DFT results

We ran r²SCAN, with independent particles on Zr₂AlN MAX phase and found that its film extinction coefficient at 365 nm is 2.62 and its Re(ñ) of the film at 365 nm is 1.98.
We ran r²SCAN+rVV10 on AcCoC₂ (space group P4₁) and found that its mass per unit volume is 8.94 g/cm³, its energy relative to competing phases is 6 meV/atom and its cohesive energy is 6.26 eV atom⁻¹.
When the (100) surface plane of LuS₂ (space group P4/nmm) is calculated with r²SCAN+rVV10, the surface formation energy is 0.70 J/m2.
We ran HSE06 on Hg₂GeTe₄ (space group Pc) and found that its theoretical E_g is 0.84 eV. When Hg2GeTe4 (I-4) is measured, the band gap is 0.4 eV (polycrystal, Goldsmid-Sharp estimate from the measured Seebeck maximum).
When CsAgSiTe₃ (space group P2₁3) is calculated with HSE06, the theoretical E_g is 2.16 eV.
We ran r2SCAN on Ta₅As₄Se (space group P-6m2) and found that its B_0 is 182 GPa.
We ran Boltzmann equation in the hybrid HSE06 on Be₂SeS (space group P-4m2) and found that its relative coherence contribution to the lattice thermal conductivity at 300 K (BTE, HSE06) is 0.08 %, its κ_L,max/κ_L,min at 300 K (HSE06, BTE) is 1.39, its lowest directional lattice thermal conductivity at 300 K from the Boltzmann transport equation with HSE06 is 66.79 W/m-K, its mean relative phonon linewidth at 300 K (BTE, HSE06) is 0.24 %, its mean phonon thermal conductivity at 300 K from Boltzmann transport with the HSE06 hybrid functional is 84.21 W/m-K and its orientation-averaged phonon thermal conductivity at 300 K for a crystallite size of 20 nm, calculated with the HSE06 hybrid functional is 11.6 W/m-K.
We ran r2SCAN on ScHf₃N₄ (space group Pm-3m) and found that its V/N is 11.5 Å³/atom.
When HgBeTe₂ (space group I-42d) is calculated with r²SCAN, static, by perturbation theory, the static powder d_eff is 80.13 pm/V and the largest static nonlinear optical coefficient d for parallel polarisations is 109.47 pm/V.
When Cs₂Sb₃ (space group Fmmm) is calculated with r²SCAN+rVV10, the mass per unit volume is 4.45 g/cm³, the energy relative to competing phases is 13 meV/atom and the cohesive energy is 2.49 eV atom⁻¹.
We ran Boltzmann equation in r²SCAN, with Y's mass set to 175 on YTiSbO₆ (space group Pna2₁) (temperature: 300, mass of: Y, mass: 175.0) and found that its r2SCAN Boltzmann-transport lattice thermal conductivity κ_lat at 300 K, averaged over x, y and z, with the mass of one element artificially changed is 8.28 W/m-K, its maximum directional κ_L at 300 K from the r2SCAN phonon Boltzmann transport equation with one element's mass modified is 10.19 W/m-K, its lattice thermal conductivity along the least conductive direction at 300 K (BTE, r2SCAN, one element's atomic mass modified) is 6.74 W/m-K, its ratio of maximum to minimum directional lattice thermal conductivity at 300 K from the Boltzmann transport equation with r2SCAN and an altered atomic mass for one element is 1.51, its r2SCAN BTE isotope-pure κ_ph at T = 300 K, averaged over directions, with one element assigned a different mass is 8.34 W/m-K and its mean relative phonon linewidth at 300 K (BTE, r2SCAN, one element's mass changed) is 1.26 %.
We ran r2SCAN on Ag₃SnGe₄P₆ (space group I-42m) and found that its V/N is 20.7 Å³/atom.
When Sr₅Sm₂Rh (space group R-3m) is calculated with r2SCAN (remark: 4f moments left out), the net spin moment is 0.12 μ_B/atom.
When BaTcO₃ (space group Pm-3m) (temperature: 300) is calculated with HSE06, the proportion of heat-carrying phonon scattering due to 4-phonon interactions at 300 K (Peierls-Boltzmann equation, HSE06 hybrid functional) is 4.8 % and the thermal-conductivity-weighted median phonon mean free path at 300 K from HSE06 BTE calculations is 23.0 nm.
We ran HSE06 on Li₂HgSiSe₄ (space group I-42m) and found that its theoretical E_g is 2.27 eV.
We ran derived from displacements and Berry phases for the dielectric response (r²SCAN) on YTiRuO₆ (space group Pmn2₁) and found that its ω_min of the polar optical modes is 98 cm-1.